Simulation summary

Ba3Mg3AsP2H3 (space group R3)
functional: MACE-MPA-0 (machine-learned potential)
polycrystalline shear modulus in the Voigt-Reuss-Hill approximation: 29.55 GPa
Hill Young's modulus E_H: 73.36 GPa
c11: 103.8 GPa
c12: 48.31 GPa
c13: 25.10 GPa
c33: 53.99 GPa

tetragonal Pd₂CuAl₄ (space group P4/mmm)
functional: MS2
electronic density of states near the Fermi level (within about 0.2 eV): 0.279 states/eV per atom

tetragonal Cs₂HgGeSe₄ (space group I-42m), ε_[110] = -3.6%, uniaxial
functional: PBEsol
remark: without LO-TO splitting
highest phonon wavenumber at q = 0 (without LO–TO splitting): 264 1/cm

wurtzite GaP (space group P63mc)
functional: PBEsol
mean atomic volume: 20.1 Å^3/atom
expt.: GaP (F-43m): volume = 20.24 Å³/atom (diffraction)

KNa2ZnH5 (space group Immm), -1% biaxial strain in the (001) plane
functional: r2SCAN
calculated band gap E_g: 1.31 eV

Cs2BaH4 (space group I4/mmm)
functional: WC
ΔH_f: -0.42 eV per atom

tetragonal AuCuAl₂Se₄ (space group I-4)
functional: r2SCAN
calculated lowest direct band-gap energy E_dir: 1.050 eV

tetragonal scheelite LuNbO₄, +1% biaxial strain parallel to (001)
functional: HSE06
calculated band gap E_g: 5.31 eV